Calculated properties

HSE06 run on HoGa3 [Pm-3m] finished: cell volume per atom = 19.0 Å³/atom [lab value: volume 18.87 Å³/atom (diffraction)]
r2SCAN run on Al2MnSi [No. 129] finished: cell volume per atom = 13.0 Å³/atom
r2SCAN run on gamma-tin nitride finished: cell volume per atom = 13.2 Å³/atom
r²SCAN+rVV10 run on CdThAs2 [No. 156] finished: cell volume per atom = 28.1 Å³/atom